Simulation summary

We ran r2SCAN+rVV10 on orthorhombic CrFr₂Se₂ (space group Ibam) and found that its volume is 37.0 Å³ per atom.
We ran r2SCAN on hexagonal Pd₆LaCa (space group P6̄m2) and found that its volume is 18.1 Å³ per atom.
We ran r2SCAN on orthorhombic Zn₂Au₃Li₃ (space group Immm) and found that its volume is 14.8 Å³ per atom.
We ran r2SCAN on tetragonal SnPbPt₂Li₄ (space group P4̄m2) and found that its volume is 16.2 Å³ per atom.
When triclinic Mn₇SnP₁₂O₄₈ (space group P1) is calculated with r2SCAN+U, the volume is 11.5 Å³ per atom.
We ran r2SCAN on Zn2In3Ga4 (space group C2/m) and found that its volume is 20.6 Å³ per atom.
When triclinic Ta₂LaO₅N (space group P1) is calculated with r2SCAN, the volume is 13.1 Å³ per atom.
When Y2NiS (space group Cmcm) is calculated with r2SCAN, the volume is 20.9 Å³ per atom.
We ran r2SCAN on Np3ZrP4 (space group Cmmm) and found that its volume is 22.3 Å³ per atom.
We ran r2SCAN on orthorhombic MoPa₂PbO₈ (space group Cmmm) and found that its volume is 15.0 Å³ per atom.
When tetragonal GaFeCo₂ (space group P4/mmm) is calculated with r2SCAN, the volume is 11.7 Å³ per atom. When GaFeCo2 (Fm-3m) is measured, the volume is 11.80 Å³/atom (diffraction).
We ran r2SCAN on orthorhombic GaPd₂Gd (space group Pnma) and found that its volume is 18.5 Å³ per atom.